Ta₃Nb₅N₈ [#156], -2.4% (0001) biaxial strain by GGA-PBEsol → mean atomic volume 10 Å³ per atom
SiGe [#51] by LDA → mean atomic volume 21 Å³ per atom
KLiCoO₂ [#12] by PBE+U → mean atomic volume 13 Å³ per atom
HgZnSeTe [#25] by r²SCAN → mean atomic volume 29 Å³ per atom
WS₃ [#113], pressurized to 0.5 GPa by MACE-MPA-0+D3(BJ) (machine-learned potential) → mean atomic volume 25 Å³ per atom
LaScSi₂O₇ [#5], +2.4% (010) biaxial strain by r²SCAN → mean atomic volume 13 Å³ per atom
tetragonal SrHfO3 [I4/mcm] by MACE-MPA-0 (machine-learned potential) → mean atomic volume 14 Å³ per atom
MgNiO2 [R-3m], +1.2% biaxial strain in the (0001) plane by MACE-MPA-0 (machine-learned potential) → mean atomic volume 10 Å³ per atom
NaY₂CuS₄ [#63] by r²SCAN → mean atomic volume 22 Å³ per atom
CdHgS2 [P-4m2], +2% uniaxial strain along [110] by MACE-MPA-0 (machine-learned potential) → mean atomic volume 27 Å³ per atom
In3Ga2Al2P7 [R3m], -1.2% biaxial strain in the (10-10) plane by PET-OMat-S (machine-learned potential) → mean atomic volume 23 Å³ per atom
ZrTiO₄ [#31], -2% (001) biaxial strain by GGA-PBEsol → mean atomic volume 18 Å³ per atom
Cd₃Al₂Ge₃C₂ [#187], pressurized to 3 GPa by PET-OMat-S (machine-learned potential) → mean atomic volume 19 Å³ per atom
Sc₅Al₂N₇ [#12], -1.5% (001) biaxial strain by GGA-PBEsol → mean atomic volume 10 Å³ per atom
NdV6Ge5Si [Cmcm] by GGA-PBE → mean atomic volume 16 Å³ per atom
MgCdSe₂ [#160], +0.5% (101̄0) biaxial strain by PET-MAD-S 1.6 (machine-learned potential) → mean atomic volume 28 Å³ per atom
Ca₂NiSi₂O₇ [#113] by PBE+U → mean atomic volume 13 Å³ per atom
SnC₇ [#25], pressurized to 2 GPa by GGA-PBEsol → mean atomic volume 8 Å³ per atom
MgZnO₂ [#156], uniaxial strain ε = -1.6% along [112̄0] by GGA-PBE → mean atomic volume 12 Å³ per atom
ScSiGeNbO₈ [#119] by r²SCAN → mean atomic volume 11 Å³ per atom
In₅PAs₄ [#119] by GFN1-xTB (tight binding) → mean atomic volume 28 Å³ per atom
FePt [#166] by GGA-PBEsol → mean atomic volume 13 Å³ per atom; vs experimental value: FePt (P4/mmm): volume 13.70 Å³/atom (diffraction)
Mg3Al2N4 [C2/c] by GGA-PBE → mean atomic volume 11 Å³ per atom
W₄Nb [#166] by GGA-PBEsol → mean atomic volume 16 Å³ per atom